DFT results

| compound | space group | case | method | remark | result | observed |
|---|---|---|---|---|---|---|
| niobium molybdenum carbide NbMoC2 | Pmm2 | +1% isotropic strain within the (001) plane | SCAN | - | electronic DOS in a window of about ±0.2 eV centered on the Fermi energy 0.621 states/eV per atom; mean magnitude of the group velocity on the Fermi surface 3.735 10⁵ m/s; E_strain 4.737 meV per atom; mean in-plane stress (negative in compression) 6.484 GPa | - |
| Janus SnSSe | P3m1 | +1% biaxial strain in the (0001) plane | PET-OMAD-S+D3(BJ) (machine-learned potential) | - | volume per atom 22.4 Å3/atom | - |
| molybdenum rhenium sulfide MoReS4 | - | two-dimensional structure | r2SCAN | - | electron work function 4.51 eV | - |
| Fe3Ag intermetallic | Pm-3m | - | r2SCAN | - | magnetic moment 2.20 Bohr magnetons per atom | - |
| hafnium titanium selenide Hf2TiSe6 | P-3m1 | - | PBE | doubtful | electronic DOS in a window of about ±0.2 eV centered on the Fermi energy 0.146 states/eV per atom | - |
| stishovite (SiO2) | - | - | PBEsol | - | calculated min. direct gap 5.118 eV | optical gap 8.75 eV (single crystal, 290 K, optical absorption threshold) |
| indium selenide InSe | P63/mmc | - | r2SCAN | - | electronic DOS in a window of about ±0.2 eV centered on the Fermi energy 0.351 states/eV per atom | - |
| CoCuAl intermetallic | Pm | under 2.5 GPa pressure | PBE | - | volume per atom 12.2 Å3/atom | - |
| Ga2AlBN4 | Cm | under 1.5 GPa pressure | vdW-DF-cx | - | conduction-band effective mass 0.30 mₑ | - |
| BiSbSe3 | - | sheet | HSE06@PBE | - | electron affinity χ 4.73 eV | - |
| Ge7Si5 | P3m1 | - | PET-OMat-S (machine-learned potential) | - | elastic tensor component C44 45.51 GPa; Poisson's ratio from the Hill-averaged bulk and shear moduli 0.203; estimated Vickers hardness (empirical correlation) 7.739 GPa; isotropic aggregate VP 5.841 km s⁻¹; speed of sound (shear waves, polycrystal) 3.565 km s⁻¹; ΘD (elastic) 416.7 K | - |
| Li2TaSbO6 | R3 | under 12 GPa pressure | PBE | - | low-frequency dielectric constant 19.8 | - |
| Cs2Ba3Sr3 | R3m | -2% uniaxial strain along [0001] | PBE | - | ⟨ε⊥⟩ 0.179 % | - |
| calcium nickel hydride Ca2NiH4 | Cmmm | - | PBEsol | - | calculated bandgap 0.00 eV | - |
| fcc Ir | - | - | PBEsol | - | elastic tensor component C44 280.0 GPa | C44 256 GPa (fcc, 298 K) |
| cadmium fluoride CdF2 | P42/mnm | -1.2% isotropic strain within the (001) plane | PBEsol | - | volume per atom 15.2 Å3/atom | unstrained CdF2 (Fm-3m): volume 13.03 Å³/atom (diffraction) |
| Nb3Ta3PtAl intermetallic | R3 | +1.5% isotropic strain within the (0001) plane | PET-OMAD-S (machine-learned potential) | - | E_strain 5.575 meV per atom; mean in-plane stress (negative in compression) 3.523 GPa | - |
| FeAlBO4 | Pnma | - | PBE+U | - | formation enthalpy -2.71 eV per atom | - |
| ZrSiGeO6 | P2 | - | LDA | - | mean distance d_avg of the 4 nearest atoms from the Zr site 1.936 angstrom | - |
| ordered InCl0.5I0.5 | Amm2 | +3.6% isotropic strain within the (001) plane | GW (G0W0@PBE) | - | calculated min. direct gap 2.205 eV | - |
| orthorhombic Cu2GeSe3 | Imm2 | -1% isotropic strain within the (001) plane | PET-OMat-S (machine-learned potential) | - | volume per atom 22.2 Å3/atom | unstrained Cu2GeSe3 (Cc): volume 21.48 Å³/atom (293 K, diffraction) |
| cubic PbZrO3 | Pm-3m | Pmmm initial structure | HSE06@PBE | - | calculated bandgap 3.50 eV | - |
| LiAu3 intermetallic | I4/mmm | - | SevenNet-l3i5 (machine-learned potential) | - | formation enthalpy -0.36 eV per atom | - |
| barium manganese fluoride BaMnF4 | Cmc21 | NM calculation | LAK | doubtful: it includes the strain energy of another functional's geometry | energy referenced to the solution from a ferromagnetic initial guess 3681 meV per Mn atom | - |
| magnesium zinc oxide Mg3Zn4O7 | R3m | +1% isotropic strain within the (11-20) plane | PBE | - | orientationally averaged effective hole mass (harmonic average) 0.745 mₑ; E_strain 1.538 meV per atom; mean in-plane stress (negative in compression) 2.163 GPa | - |
| BaSrLaRuO6 | R3 | -4.5% equibiaxial strain in (0001), other strain components zero | HSE06@PBE | - | magnetic moment 0.30 Bohr magnetons per atom | - |
| rock-salt RbBr | - | - | RPBE | without LO-TO splitting | top zone-centre optical mode 62 cm^-1 | RbBr (Fm-3m): highest zone-centre phonon 88 cm⁻¹ (film, far-infrared transmission) |
| InGa3Se3S | P3m1 | +0.75% isotropic strain within the (0001) plane | PBE0@PBE | - | calculated bandgap 1.88 eV | - |
| In3Ga5Se6S2 | P3m1 | - | HSE06@PBE | - | calculated min. direct gap 1.486 eV | - |
| CsCl-type LaZn | Pm-3m | -3% equibiaxial strain in (111), other strain components zero | PBEsol | - | electronic DOS in a window of about ±0.2 eV centered on the Fermi energy 1.011 states/eV per atom; mean magnitude of the group velocity on the Fermi surface 4.369 10⁵ m/s | - |
| calcium strontium titanium oxide CaSrTi2O6 | Pmm2 | - | SevenNet-0 (machine-learned potential) | - | volume per atom 12.3 Å3/atom | - |
| Hf3Si3N8 | R-3m | - | PBE | - | crystal density 7.884 g/cm^3; average nearest-neighbour interatomic distance 1.903 angstrom; lattice constant a 6.029 angstrom; cell length c 14.69 angstrom; mean distance d_avg of the 6 nearest atoms from the Hf site 2.161 angstrom | - |